Simulation summary

Task: estimate the revM11 result for an Ir dopant on a Si site in Bi4Si3O12 in I-43d, #220 (substituted fraction x = 1/6) (remark: doubtful).
Answer: calculated widest DOS gap near the Fermi level EF 7.936 eV
Experimentally, undoped Bi4Si3O12 (I-43d) has an optical gap of 4.35 eV (single crystal, transmission cut-off wavelength).

Task: estimate the r²SCAN result for an Ag dopant on a Rh site in VRh2Ga in I4/mmm, #139 (substituted fraction x = 1/16).
Answer: density of states within about 0.4 eV of the Fermi energy 0.611 states/eV per atom, spin polarization ratio near the Fermi energy 41.86 % and largest on-site spin moment 0.894 Bohr magnetons

Q: What does r²SCAN give for Mo4NiCuAl10 in Pmmm, #47?
A: The unit-cell edge length a is 3.748 Å, the b lattice parameter is 7.499 Å and the lattice parameter c is 8.206 Å.

Task: estimate the HSE06 result for the neutral Sc vacancy in ScPtPd2 in P4/mmm, #123 (periodic cell with 32 atoms).
Answer: density of states within about 0.4 eV of the Fermi energy 0.575 states/eV per atom

Q: What does optB86b-vdW give for TaFeTe2 in P3m1, #156 (remark: doubtful: it includes the strain energy of another functional's geometry)?
A: The heat of formation is -0.23 eV per atom.

Q: What does r²SCAN+SOC give for TiTa2VSi8 in C2, #5?
A: The density of states within about 0.4 eV of the Fermi energy is 0.423 states/eV per atom.

Task: estimate the r²SCAN+D3(BJ) result for a Sb dopant on a Ti site in Ti2GaN in P6_3/mmc, #194 (substituted fraction x = 1/16).
Answer: density of states within about 0.4 eV of the Fermi energy 0.432 states/eV per atom

Task: estimate the BEEF-vdW result for MnSn2 in I4/mcm, #140.
Answer: net magnetization 0.86 μ_B/atom

Task: estimate the vdW-DF-cx result for Mg3La4Y in P4/mmm.
Answer: density of states within about 0.2 eV of the Fermi energy 1.195 states/eV per atom

Task: estimate the LDA result for S substituting for Te in Sc2TeSe in P63/mmc (1 in 8) (remark: doubtful: it includes the strain energy of another functional's geometry).
Answer: substitution energy -1.10 eV

Q: What does LDA give for a (100) slab of WCo2Pt in I-4m2, #119 (slab thickness = 5.5 Å)?
A: The net magnetization is 0.45 μ_B/atom.

Task: estimate the rev-vdW-DF2 result for a neutral C interstitial in Mo2Ir3B5 in Imm2 (50-atom cell, from the pure elements) (remark: doubtful: it includes the strain energy of another functional's geometry).
Answer: formation enthalpy 3.41 eV

Task: estimate the r²SCAN+SOC result for a (10-11) slab of Au2AgZn4 in R-3m, #166 (slab thickness = 3.7 Å).
Answer: density of states within about 0.2 eV of the Fermi energy 0.276 states/eV per atom

Task: estimate the GGA-PBEsol result for a Ti dopant on a Ta site in TaNb2AlB8 in P6/mmm, #191 (substituted fraction x = 1/4).
Answer: substitution energy -1.47 eV

Q: What does GGA-PBEsol give for Zr3RuZn2 in P-3m1, #164?
A: The lowest optical phonon frequency at Γ (imaginary shown as negative) is 101.7 cm^-1.

Q: What does PET-OMAD-S (machine-learned potential) give for the neutral B vacancy in V5B2C in I4/mcm, #140 (32 atoms per supercell, pure elements as reference)?
A: The formation enthalpy is 3.15 eV.

Task: estimate the HSE06 result for the (100) surface of Mg3IrCu in Cmcm (6.7 Å film) (remark: doubtful: the cell's symmetry or starting geometry may have kept it from a lower structure).
Answer: density of states within about 0.2 eV of the Fermi energy 0.399 states/eV per atom

Q: What does GGA-PBEsol give for the (010) surface of Sc3RhCo2Ge3 in Amm2 (5.5 Å film)?
A: The surface energy σ is 2.22 J/m2.

Task: estimate the LAK result for a neutral S-on-W antisite (6-fold site) in a sheet of WSTe (36-atom cell, from the pure elements) (remark: doubtful: it includes the strain energy of another functional's geometry).
Answer: formation enthalpy 5.31 eV

Task: estimate the HISS result for the (110) surface of HfZr4C5 in I4/mmm (9.3 Å film).
Answer: work function 4.14 eV

Task: estimate the r²SCAN result for Sb substituting for Mo in ZnMoO4 in P2/c (1 in 4).
Answer: calculated widest DOS gap near the Fermi level EF 2.403 eV and calculated energy gap between occupied and unoccupied states 0.000 eV
In experiments on undoped ZnMoO4 (wolframite, P2/c), the band gap is 3.22 eV.

Task: estimate the vdW-DF-C09 result for the (010) surface of MgY3Pd2CuAl2 in Amm2 (12.3 Å film).
Answer: calculated electronic band gap 0.00 eV

Q: What does GGA-PBEsol give for LaCO3F in P-62m?
A: The heat of formation is -2.80 eV per atom.

Task: estimate the DD-RSH-CAM result for a Sb dopant on a S site (next to 1 S) in BaPd2S4 in P2_1/m, #11 (substituted fraction x = 1/16) (remark: doubtful: the run may have ended in a false, metastable or unconverged electronic or spin state).
Answer: calculated widest DOS gap near the Fermi level EF 0.516 eV, calculated energy gap between occupied and unoccupied states 0.000 eV and largest on-site spin moment 0.290 Bohr magnetons